| compound | space group | system | method | remark | top zone-centre optical mode [cm⁻¹] | lab value |
|---|---|---|---|---|---|---|
| Pd2SiGe2 | R3m | - | PET-OMat-S (machine-learned potential) | without LO-TO splitting | 377 | - |
| ZnV2O6 | Amm2 | - | GGA-PBEsol | without LO-TO splitting | 1083 | ZnV2O6 (C2/m): highest zone-centre phonon 914 cm⁻¹ (powder, Raman) |
| RbSiTe₂ | I4/mcm | - | PET-OMat-S (machine-learned potential) | without LO-TO splitting | 317 | - |
| C₁₄H₈N₂ | P2₁ | at 3 GPa | rVV10 | doubtful: this method may have relaxed the cell to another structure than the given one; without LO-TO splitting | 3183 | - |
| SiH₈ | I-4m2 | at 1 GPa | PET-OMAD-S+D3(BJ) (machine-learned potential) | without LO-TO splitting | 4068 | - |
| La₂CF₂ | R-3m | - | SevenNet-l3i5+D3(BJ) (machine-learned potential) | without LO-TO splitting | 461 | - |
| Mo₃Si₅Ge | C2 | - | PET-MAD-S 1.6 (machine-learned potential) | without LO-TO splitting | 402 | - |
| WRh₂Al | P4/mmm | - | PET-OMat-S (machine-learned potential) | without LO-TO splitting | 335 | - |
| CrRh₂ | Pnma | - | r²SCAN | without LO-TO splitting | 276 | - |
| PbSnCd₂Se₄ | R3m | - | PET-OMat-S (machine-learned potential) | without LO-TO splitting | 156 | - |
| UAgSb2 | P4/nmm | - | GGA-PBEsol | without LO-TO splitting | 164 | - |
| HfTa3O6 | R-3 | - | PET-OMat-S (machine-learned potential) | without LO-TO splitting | 773 | - |
| Y5P4S | Immm | - | PET-OMat-S (machine-learned potential) | without LO-TO splitting | 298 | - |
| LiAgGa₂Sn₂Se₈ | Imm2 | - | PET-OMAD-S (machine-learned potential) | without LO-TO splitting | 361 | - |
| ReMoO6 | P4/mmm | - | SevenNet-l3i5 (machine-learned potential) | without LO-TO splitting | 798 | - |
| SbGaN₂ | R-3m | - | GGA-PBEsol | without LO-TO splitting | 452 | - |
| TaVSi | P4/nmm | - | SevenNet-0 (machine-learned potential) | without LO-TO splitting | 416 | - |
| Ca₃Sc₃Ge₂TaO₁₄ | P321 | - | MACE-MPA-0 (machine-learned potential) | without LO-TO splitting | 734 | - |
| Hg₃BeS₄ | Amm2 | - | r²SCAN | without LO-TO splitting | 483 | - |
| TiNb₂MoO₆ | R3 | - | MACE-MPA-0 (machine-learned potential) | doubtful: it relaxed to a cell whose proportions differ from the given one's by over 8%; without LO-TO splitting | 619 | - |
| W2Mn4GeSi | P4/mmm | - | GGA-PBEsol | without LO-TO splitting | 346 | - |
| weberite-type La₃NbO₇ | Pnma | +2.4% biaxial strain in the (100) plane, other dimensions held | r²SCAN | without LO-TO splitting | 820 | - |
| MgNi2 | Pnma | - | HSE | without LO-TO splitting | 347 | - |